Calculated properties

TiTaIrRu5 [Pmm2], on the lattice of TiTaIrCo5 by r2SCAN -> bulk modulus 602 GPa
Mo5Ti3 [#229], in the V3Mo5 lattice by PBEsol -> bulk modulus 262 GPa
CdF4H2 [#70] by PBEsol -> bulk modulus 71 GPa
Ni2RhW [#123] by PET-OMat-S (machine-learned potential) -> bulk modulus 236 GPa
CoCuIrTi [#216] by r2SCAN -> bulk modulus 195 GPa
Ag2LiS4Sb [#121] by PBEsol -> bulk modulus 45 GPa
FeGeRe [#194] by MACE-MPA-0 (machine-learned potential) -> bulk modulus 254 GPa
AgAl5Co2Cu2 [#12] by MACE-MPA-0 (machine-learned potential) -> bulk modulus 125 GPa
YNiAlGa [Cmc21] by PBEsol -> bulk modulus 100 GPa
Ta2Nb2C3 [C2/m] by PET-MAD-S 1.6 (machine-learned potential) -> bulk modulus 224 GPa
RuTa7 [#139] by PBEsol -> bulk modulus 224 GPa
Ag2In3Zn3 [#155], in the Ag2Zn3Al3 lattice by PBEsol -> bulk modulus 176 GPa
FeTi4Zn [#123] by MACE-MPA-0 (machine-learned potential) -> bulk modulus 136 GPa
SSbSc2 [#166] by MACE-MPA-0 (machine-learned potential) -> bulk modulus 70 GPa
Ni2RuSc4Zn [#166] by SevenNet-0 (machine-learned potential) -> bulk modulus 87 GPa
Hg2SiTe4 [I-42m] by r2SCAN -> bulk modulus 26 GPa
PdSiTi [#62] by HSE06 -> bulk modulus 183 GPa
CH4N2S [P4/nmm] by SevenNet-0+D3(BJ) (machine-learned potential) -> bulk modulus 24 GPa
Pt7In3 [C2/m] by SevenNet-0 (machine-learned potential) -> bulk modulus 180 GPa
Hg2STe3Zn2 [#160] by SevenNet-l3i5 (machine-learned potential) -> bulk modulus 41 GPa
Pt3Zr [#139] by PBEsol -> bulk modulus 245 GPa
CdCl6CsIr [#149], in the CsMgIrCl6 lattice by PBEsol -> bulk modulus 24 GPa
Cu3InO6 [#65] by MACE-MPA-0 (machine-learned potential) -> bulk modulus 143 GPa
Ti [P6/mmm] by PET-OMat-S (machine-learned potential) -> bulk modulus 106 GPa; vs experiment: bulk modulus 107 GPa (equation of state from high pressure-temperature diffraction)
AuBiCd2Sn [#156] by MACE-MPA-0 (machine-learned potential) -> bulk modulus 43 GPa
V7Ir [I4/mmm] by PBEsol -> bulk modulus 229 GPa
SrAg6As2 [P4/mmm] by PBEsol -> bulk modulus 81 GPa
MnP-type GePd [#62] by r2SCAN -> bulk modulus 137 GPa
As2CuIn3Se2 [#115] by PBEsol -> bulk modulus 59 GPa
GeSi7Sn6 [#44] by MACE-MPA-0 (machine-learned potential) -> bulk modulus 64 GPa
IrLuSi3 [#107] by PET-OMat-S (machine-learned potential) -> bulk modulus 132 GPa
CaCl6Cu [#148] by SevenNet-0 (machine-learned potential) -> bulk modulus 20 GPa